As measured, LaSi2 (I41/amd) has a formation enthalpy of -44.4 kcal/mol, or -0.642 eV/atom (298 K). Within GGA-PBEsol, α-ThSi2-type LaSi2 [I41/amd] is found to have an enthalpy of formation of -0.73 eV/atom.

Experimentally, OsSb2 (Pnnm) has a band gap of 0.21 eV (powder, 298 K, diffuse reflectance). OsSb2 [Pnnm] was studied in rev-vdW-DF2, where its calculated bandgap equals 0.35 eV.

In experiments on Cu2CdGeS4 (Pmn21), the volume is 19.85 Å³/atom (diffraction). wurtzite-stannite Cu$_{2}$CdGeS$_{4}$ [Pmn2$_{1}$, no. 31] was studied in revPBE, where its atomic volume equals 21.0 Å³/atom.

Experiment gives ErBiW2O9 (Pnma) a = 32.112, b = 5.64, c = 3.958 Å (293 K, diffraction, on the paper's own axes). Within SCAN, ErBiW$_{2}$O$_{9}$ [Pnma, no. 62] is found to have an a of 31.710 Å, a length of lattice vector b of 5.603 Å and a c lattice constant of 3.940 Å.

Experiment gives MnS2 (Pa-3) an ordered moment of 5 μB (for Mn, 4.2 K). hauerite (MnS2) [Pa-3] was studied in optB86b-vdW, where its spin contribution to the Mn magnetic moment equals 1.05 μ_B.

When AgAsSe2 (rocksalt (B1), Fm-3m) is measured, the band gap is 0.9 eV. AgAsSe2 [R-3m] (on the r2SCAN structure) was studied in mBJ, where its calculated bandgap equals 0.35 eV.

When AgBr (Fm-3m) is measured, the zone-centre TO phonon is 79.6 cm⁻¹ (single crystal, 298 K). Within MS2, bromargyrite (AgBr) is found to have an ω$_{TO}$(Γ) of 81.0 cm^-1.

ICl [P2$_{1}$/c, no. 14] was studied in optB88-vdW, where its a equals 11.782 Å, its length of lattice vector b equals 4.332 Å, its c lattice constant equals 11.900 Å and its unit-cell angle β equals 117.09 degrees.

In experiments on SiP (Cmc21), the formation enthalpy is -15 kcal/mol. orthorhombic SiP was studied in AM05 (remark: it relaxed far from the starting structure), where its enthalpy of formation equals -0.17 eV/atom.

In the lab, HfPdSn (F-43m) shows a volume of 20.83 Å³/atom (diffraction). Within SCAN, half-Heusler HfPdSn [F-43m] is found to have an atomic volume of 20.6 Å³/atom.

Experiment gives TiCr2 (P63/mmc) a = 4.9, c = 7.927 Å (hexagonal, high-temperature form). Within DFT-LDA, C14 TiCr2 [P63/mmc] is found to have an a of 4.782 Å and a c lattice constant of 7.641 Å.

orthorhombic perovskite SrZrO$_{3}$ [Pnma, no. 62] was studied in HSEsol, where its calculated minimum direct band gap equals 5.37 eV.

Experiment gives Sb2S3 (Pnma) a refractive index of 4.46 (stibnite, at 589.3 nm, 293 K) and a size of the birefringence of 0.75 (stibnite, single crystal, at 589 nm, difference of two measured principal indices). Within DFT-LDA, stibnite Sb$_{2}$S$_{3}$ [Pnma, no. 62] (remark: of the electrons alone, at long wavelengths) is found to have a RI of 4.07 and a birefringence δ of 0.863.

Within BLYP, Ba3InS4Cl [I4/mcm] is found to have an enthalpy of formation of -1.86 eV/atom.

Measurements on Ga2O3 (C2/m) find a refractive index of 1.95 (β, at 589 nm). Within r2SCAN with independent particles and G0W0's gap, at 589 nm, beta-Ga$_{2}$O$_{3}$ (r2SCAN-optimized structure) is found to have a RI of 1.84 and a birefringence δ of 0.0227.

O'3-NaNiO$_{2}$ [C2/m, no. 12] was studied in BLYP, where its shear modulus of a randomly oriented polycrystal equals 60.3 GPa, its isotropic Young's modulus equals 150 GPa, its isotropic transverse contraction ratio equals 0.243, its elastic stiffness c11 equals 128 GPa, its elastic stiffness c12 equals 74.6 GPa and its elastic stiffness c13 equals 45.0 GPa.

In experiments on Ag2Mo2O7 (P-1), the static permittivity is 13.3 (ceramic, microwave, sintered at 460 C). Ag2Mo2O7 [P-1] was studied in DFT-LDA, where its ε(0) equals 19.1.

inverse Heusler Fe$_{2}$CoSi [F$\bar{4}$3m, no. 216] was studied in AM05, where its spin contribution to the Fe magnetic moment equals 2.58 μ_B and its spin contribution to the Co magnetic moment equals 1.02 μ_B.

Experimentally, LaAl2 (Fd-3m) has a C11 of 144 GPa. cubic Laves phase LaAl$_{2}$ was studied in revTPSS, where its shear modulus of a randomly oriented polycrystal equals 49.7 GPa, its isotropic Young's modulus equals 121 GPa, its isotropic transverse contraction ratio equals 0.220, its elastic stiffness c11 equals 151 GPa, its elastic stiffness c12 equals 33.1 GPa and its elastic stiffness c13 equals 33.1 GPa.

When PbBiO2Cl (Cmcm) is measured, the volume is 19.49 Å³/atom (diffraction). Within MS2, perite PbBiO$_{2}$Cl is found to have an atomic volume of 19.4 Å³/atom.

As measured, HfSi (Pnma) has a volume of 16.97 Å³/atom (diffraction). FeB-type HfSi was studied in B3LYP, where its atomic volume equals 17.4 Å³/atom.

As measured, Ru2USi2 (I4/mmm) has a volume of 16.37 Å³/atom (diffraction). Within MS2, Ru₂USi₂ [I4/mmm] is found to have an atomic volume of 16.1 Å³/atom.

In the lab, Y3Al5O12 (Ia-3d) shows a formation enthalpy of -7177 kJ/mol (298 K, calorimetry). Within GGA-PBEsol, YAG (Y$_{3}$Al$_{5}$O$_{12}$) [Ia$\bar{3}$d, no. 230] is found to have an enthalpy of formation of -3.36 eV/atom.

Experimentally, AgGaSe2 (I-42d) has a formation enthalpy of -239.4 kJ/mol (298 K, EMF). chalcopyrite AgGaSe$_{2}$ was studied in LAK, where its enthalpy of formation equals -0.60 eV/atom.